DFT results

Task: estimate the DFT-r2SCAN result for L12 Sn3La.
Answer: volume 27.5 Å³ per atom
As measured, Sn3La (Pm-3m) has a volume of 27.17 Å³/atom (diffraction).

Task: estimate the DFT-PBEsol result for Pb2ZrTiO6 (P4mm) (+1.2% biaxial strain in the (001) plane).
Answer: volume 13.5 Å³ per atom

Q: What does GFN1-xTB (tight binding) give for orthorhombic NiSi (#62) (-2% biaxial strain in the (001) plane) (remark: doubtful: it relaxed to a cell whose proportions differ from the given one's by over 8%)?
A: The volume is 13.7 Å³ per atom.
Experiment gives unstrained NiSi (Pnma) a volume of 12.15 Å³/atom (diffraction).

Q: What does DFT-PBE give for orthorhombic BiAu3 (#59) (remark: doubtful: it relaxed to a cell whose proportions differ from the given one's by over 8%)?
A: The volume is 21.5 Å³ per atom.

Q: What does EAM (force field) give for C14 Co2Ta?
A: The volume is 13.0 Å³ per atom.
Measurements on Co2Ta (Fd-3m) find a volume of 12.59 Å³/atom (diffraction).

Task: estimate the DFT-PBE result for tetragonal RuSrO3 (#140).
Answer: volume 12.4 Å³ per atom
As measured, RuSrO3 (Pnma) has a volume of 12.08 Å³/atom (diffraction).

Q: What does vdW-DF give for tetragonal ZnSiAs2 (#123) (remark: doubtful: it relaxed to a cell whose proportions differ from the given one's by over 8%)?
A: The volume is 20.0 Å³ per atom.

Q: What does PET-OMAD-S (machine-learned potential) give for A15 Cr3Ge (-3% uniaxial strain along [110])?
A: The volume is 11.4 Å³ per atom.

Task: estimate the DFT-PBEsol result for cubic Ta2Ca2O7 (#227) (+1.5% biaxial strain in the (111) plane).
Answer: volume 13.2 Å³ per atom
As measured, unstrained Ta2Ca2O7 (Fd-3m) has a volume of 12.67 Å³/atom (diffraction).

Task: estimate the DFT-PBE result for tetragonal ordered Cd0.5Hg0.5O (#123) (+0.75% uniaxial strain along [100]).
Answer: volume 14.2 Å³ per atom
When unstrained Cd0.5Hg0.5O (C2/m) is measured, the volume is 15.04 Å³/atom (diffraction).

Task: estimate the PET-OMAD-S+D3(BJ) (machine-learned potential) result for α-AsS.
Answer: volume 21.0 Å³ per atom
Experimentally, it has a volume of 25.06 Å³/atom (293 K, diffraction).

Task: estimate the DFT (LDA) result for monoclinic NiPdPt2Fe2 (#8) (+2.4% uniaxial strain along [100]).
Answer: volume 12.9 Å³ per atom